Calculated properties

thorite (thorium silicate), (110) surface, 12.6 Å film
functional: HSE06
calculated electronic band gap: 5.88 eV

GaInN2 (space group Pmc21)
functional: PBEsol
calculated electronic band gap: 0.49 eV
experiment: In0.5Ga0.5N (alloy, wurtzite, P63mc): band gap = 1.75 eV (film, 295 K, optical absorption)